DFT results

| crystal | space group | case | observed | functional | remark | result |
|---|---|---|---|---|---|---|
| SnCSi2O8 | No. 5 | (001) in-plane biaxial strain of -1.5% | - | SCAN | - | m_e* 0.66 m₀ |
| CuAl3 | No. 123 | - | - | DFT (PBEsol) | - | volume 14.7 Å³/atom |
| Al3PAs2 | No. 156 | ε_biax = +1.5% in the (0001) plane, all other strains zero | - | SevenNet-l3i5 (machine-learned potential) | - | energy relative to the unstrained structure 5.430 meV/atom; average in-plane stress (tensile positive) 2.479 GPa |
| WMo2 | No. 69 | - | - | DFT (PBEsol) | - | DOS near E_F (about ±0.2 eV) 0.540 states/eV per atom; average Fermi velocity 7.777 10⁵ m/s |
| PrMn3C2 | No. 191 | in the PrRu3C2 lattice | - | DFT-LDA | - | total magnetic moment per atom 0.51 μB per atom |
| HfZrGeTiO8 | No. 82 | - | - | SevenNet-0+D3(BJ) (machine-learned potential) | - | wavenumber of the lowest-lying optical phonon at the Brillouin zone centre (negative if imaginary) 122.6 cm^-1 |
| Pt3PdSi4 | Pm | -1% uniaxial strain along [100] | - | DFT (PBE) | - | d_max from Si to its first coordination shell 2.872 Å; mean ε_trans 0.313 % |
| Pt6ZnSi | No. 123 | - | - | MACE-MPA-0 (machine-learned potential) | - | volume 14.9 Å³/atom |
| HfTi2VO8 | No. 47 | +5.4% shear deformation between [010] and [001] | - | HSE06 hybrid DFT | - | largest atomic spin magnetic moment 0.863 μB |
| RbGeI3 | Pm-3m | - | - | RPBE | - | ΔE_f -0.94 eV per atom |
| MoPdSi2 | P21 | - | - | PET-OMat-S (machine-learned potential) | without LO-TO splitting | highest optical phonon frequency at Γ 396 cm^-1 |
| CdGa2O4 | I-4 | - | - | AM05 | - | K_0 69 GPa |
| trigonal Se | No. 154 | - | volume = 27.26 Å³/atom (diffraction) | PBE+D3(BJ) | - | volume 24.4 Å³/atom |
| Ba2YTaF12 | No. 21 | - | - | DFT (PBEsol) | doubtful: the differences between the cells may be largely numerical noise or rounding | orientationally averaged effective hole mass (harmonic average) 5.896 m₀ |
| clausthalite (PbSe) | - | external pressure of 1 GPa | PbSe (cubic, Fm-3m) at ambient pressure: band gap = 0.27 eV (300 K) | DFT (PBE) | - | calculated band gap E_g 0.37 eV |
| baddeleyite-type TiO2 | No. 14 | (010) in-plane biaxial strain of -1.5% | unstrained TiO2 (phase not stated): band gap = 3.1 eV (approximate) | HSE03 | - | calculated band gap E_g 3.28 eV |
| ReSSe | No. 186 | - | - | DFT-LDA | - | volume 17.5 Å³/atom |
| ScInN2 | No. 166 | - | - | DFT (PBEsol) | - | static ε_r 42.6 |
| ZrWC2 | No. 187 | uniaxial ε_[1-100] = +2.4%, ε_⊥ = 0 | - | DFT (PBEsol) | - | DOS near E_F (about ±0.2 eV) 0.651 states/eV per atom; average Fermi velocity 3.024 10⁵ m/s; energy relative to the unstrained structure 9.516 meV/atom; σ (uniaxial, tension positive) 11.10 GPa |
| ZrSi3O8 | P2/m | - | - | r2SCAN meta-GGA | - | orientationally averaged effective hole mass (harmonic average) 1.722 m₀; G_Hill 170.0 GPa; E_VRH 424.1 GPa; Poisson's ratio ν_H in the Hill approximation 0.248; polycrystalline longitudinal sound velocity 10.41 km/s |
| LiScTaS4 | No. 10 | - | - | SevenNet-l3i5 (machine-learned potential) | - | wavenumber of the lowest-lying optical phonon at the Brillouin zone centre (negative if imaginary) 65.78 cm^-1 |
| β-BiI | C2/m | +1% uniaxial strain along [100] | - | r²SCAN+D3(BJ) | - | orientationally averaged effective hole mass (harmonic average) 0.706 m₀ |
| B4Sb3P | No. 215 | - | - | DFT (PBEsol) | - | theoretical density 5.659 g cm⁻³; average nearest-neighbor distance 2.106 Å; unit cell dimension a 5.052 Å; ⟨d⟩ from the B site to its 4 NNs 2.192 Å |
| MgZn5O6 | P3m1 | +1% biaxial strain in the (0001) plane | - | DFT (PBEsol) | - | unit cell dimension a 3.279 Å; unit cell dimension c 15.43 Å; theoretical density 5.169 g cm⁻³; average nearest-neighbor distance 1.981 Å; shortest O–neighbor distance in the first coordination shell 1.971 Å; d_max from O to its first coordination shell 1.991 Å |
| La3ScO6 | No. 8 | - | - | DFT (PBEsol) | - | m_e* 2.73 m₀ |
| PbNb2O6 | No. 146 | (0001) in-plane biaxial strain of +1.5% | unstrained PbNb2O6 (R3m): volume = 13.62 Å³/atom (diffraction) | PET-OMAD-S (machine-learned potential) | - | volume 14.0 Å³/atom |
| zinc-blende SnGe | - | - | - | GFN1-xTB (tight binding) | - | volume 28.3 Å³/atom |
| La3ReO8 | No. 63 | uniaxial ε_[100] = +1%, ε_⊥ = 0 | - | MACE-MPA-0+D3(BJ) (machine-learned potential) | - | energy relative to the unstrained structure 0.938 meV/atom; σ (uniaxial, tension positive) 2.093 GPa |
| Pt2CuAl | No. 123 | under uniaxial strain of +3% in the [110] direction | - | DFT-LDA | - | DOS near E_F (about ±0.2 eV) 0.170 states/eV per atom; average Fermi velocity 6.380 10⁵ m/s; energy relative to the unstrained structure 7.904 meV/atom |
| ZrSiC2 | No. 160 | - | - | DFT (PBEsol) | - | orientationally averaged effective hole mass (harmonic average) 0.774 m₀ |
| HfZr3N4 | P-6m2 | - | - | DFT-LDA | - | calculated band gap E_g 0.00 eV |
| In4PSb3 | No. 25 | - | - | r2SCAN meta-GGA | - | volume 32.6 Å³/atom |